TaGeSi (space group I4mm, #107), -1% uniaxial strain along [110]
functional: PBE
density of states at the Fermi level: 0.283 states/eV per atom
avg. Fermi velocity vF: 7.735 10⁵ m/s
strain energy: 1.840 meV atom⁻¹
σ_uniaxial (tensile > 0): -3.661 GPa

alpha-PbO2-type MgF2
functional: PBE
electron effective mass m*: 0.52 m₀

AuCo2BiO4 (space group C2/m, #12)
functional: PBEsol
shortest Bi–X distance (X in the first shell): 2.343 angstrom
distance from Bi to its farthest first-shell neighbor: 2.343 angstrom

Ti2MoNbRu4 (space group Pmmm, #47), -3.6% biaxial strain in the (100) plane
functional: PBE
V/N: 14 Å^3/atom

GeSc2SeTe3 (space group Imm2, #44), +1.5% biaxial strain in the (100) plane
functional: PBE
unit-cell edge length a: 5.791 angstrom
b lattice parameter: 5.976 angstrom
lattice constant c: 11.67 angstrom
mass per unit volume: 5.132 g/cm3
average nearest-neighbor distance ⟨dNN⟩: 2.784 angstrom
shortest Se–X distance (X in the first shell): 2.567 angstrom

In2GaAlAs4 (space group Pmm2, #25)
functional: MACE-MPA-0 (machine-learned potential)
remark: without LO-TO splitting
ω_max(Γ): 318 cm-1

SnGe4Se2Te3 (space group I4mm, #107)
functional: PBE
formation enthalpy: -0.1 eV per atom

TiCrBi (space group P-62m, #189)
functional: r2SCAN
remark: doubtful
V/N: 20 Å^3/atom

CdZn4SSe4 (space group Imm2, #44), +1.2% shear strain between [001] and [100]
functional: PBE
harmonic mean of the directional hole effective masses: 0.254 m₀

Li (space group Fm-3m)
functional: BLYP
DOS near EF (about ±0.2 eV): 0.492 states/eV per atom
avg. Fermi velocity vF: 7.904 10⁵ m/s
ħω_p (directional average): 6.707 eV
orientation-averaged ρλ product: 9.201 10⁻¹⁶ Ω m²
energy relative to bcc: -6.48 meV atom⁻¹
experiment: Li (Im-3m): plasma energy 6.4 eV (Drude fit to optical data)

TiTe2, two-dimensional crystal
functional: PBE
DOS near EF (about ±0.2 eV): 0.480 states/eV per atom

Zr2CuZnSi4 (space group P-4m2)
functional: PET-OMAD-S (machine-learned potential)
V/N: 15 Å^3/atom

InCu7O4 (space group P2/m, #10), +3% uniaxial strain along [001]
functional: SevenNet-0+D3(BJ) (machine-learned potential)
remark: doubtful: it relaxed to a cell whose proportions differ from the given one's by over 8%
strain energy: 2.296 meV atom⁻¹
σ_uniaxial (tensile > 0): 1.912 GPa

Ba2SrHf3O9 (space group P-3m1)
functional: PBEsol
electron effective mass m*: 0.47 m₀

PbCdS2O6 (space group Pm), +1% uniaxial strain along [001]
functional: PBEsol
distance from Cd to its farthest first-shell neighbor: 2.472 angstrom
average strain perpendicular to the loading direction: -0.281 %

BaSrAl2As2 (space group Pm, #6)
functional: MACE-MPA-0 (machine-learned potential)
bulk modulus B0: 43 GPa